formula	symmetry	case	theory	remark	result	experiment
Rb4SnS4	P-43m	-	PBEsol	-	average volume per atom 33 Å³/atom	Rb4SnS4 (P-43n): volume 33.81 Å³/atom (294 K, diffraction)
BaSn5	P6/mmm, #191	-	WC	doubtful	DOS near E_F (about ±0.4 eV) 0.438 states/eV per atom	-
MgCd2SeTe2	P3m1, #156	(11-20)-oriented surface, film thickness 6.8 Å	PBE	-	EA 3.7 eV	-
YNiAl	P-62m, #189	(10-10)-oriented surface, film thickness 18.1 Å	PBE	-	electron work function 3.0 eV	-
Ti3HfCN3	P4/mmm, #123	neutral Ti antisite on the Hf site, supercell of 32 atoms	PBEsol	-	DOS near E_F (about ±0.4 eV) 0.386 states/eV per atom	-
Ba2OI2	Ibam	-	MACE-MPA-0 (machine-learned potential)	-	average volume per atom 37 Å³/atom	-
WSSe	R3m, #160	two-dimensional (2D) nanosheet, 1-layer	LAK	doubtful	average electron effective mass 0.35 m₀	-
C2Si	P3m1, #156	-	MACE-MPA-0 (machine-learned potential)	-	formation energy per atom 0.3 eV atom⁻¹	-
CoNiAl2	P4/mmm, #123	Zn substitutional on Co, 1 out of 8	PBEsol	-	substitutional energy 1.4 eV	-
BeGeAs2	R3m	(11-20) surface, 7.7 Å film	RPBE	-	VBM depth below vacuum 4.9 eV	-
TiSeTe	P3m1, #156	two-dimensional (2D) nanosheet, 1-layer	PBE+D3(BJ)	-	⟨d_NN⟩ 2.611 Å; vertical distance between the top and bottom atoms 3.318 Å; lattice parameter a 3.579 Å	-
alpha-cristobalite SiO2	-	(001)-oriented surface, film thickness 8.5 Å	PET-MAD-S 1.6 (machine-learned potential)	-	surface energy γ 2.2 J m-2	SiO2 (phase not stated): mean surface energy 0.307 J/m² (silica)
BeFeNi2	P4/mmm, #123	(110)-oriented surface, film thickness 3.6 Å	PBE	-	DOS near E_F (about ±0.2 eV) 0.873 states/eV per atom; spin polarisation near the Fermi level -40.67 %; maximum site-projected spin moment 2.890 μB	-
NaLiSn4As4	P2/m	-	PET-MAD-S 1.6 (machine-learned potential)	-	aggregate shear-wave velocity V_S 1.870 km/s; Debye temperature Θ_D from the average sound velocity 213.2 K	-
tetrataenite (NiFe)	-	neutral Fe monovacancy, Fe-rich chemical potentials, 32 atoms per supercell, biaxial ε_∥ = -4.5% in (001)	SevenNet-l3i5 (machine-learned potential)	-	energy of formation 0.8 eV	-
Mg4ZnO5	R-3m	neutral Zn-on-Mg antisite (site 2 of 2), 40-atom cell, from the pure elements	PBEsol+D3(BJ)	doubtful: it includes the strain energy of another functional's geometry	energy of formation 2.7 eV	-